Simulation summary

With PET-MAD-S 1.6 (machine-learned potential), we obtain for rhombohedral Ge4SSe2Te (R3m) a cell volume per atom of 24.1 Å3/atom.

With GFN1-xTB (tight binding), we obtain for SnSi4 (Imm2) a cell volume per atom of 23.6 Å3/atom.

Calculations on orthorhombic CaMgSn (Pnma) with LDA yield a cell volume per atom of 25.2 Å3/atom. In the lab, it shows a volume of 26.68 Å³/atom (diffraction).

With HSE, we obtain for Ga6P2As3Sb (P-4m2) (+3% biaxial strain in the (001) plane) a cell volume per atom of 23.7 Å3/atom.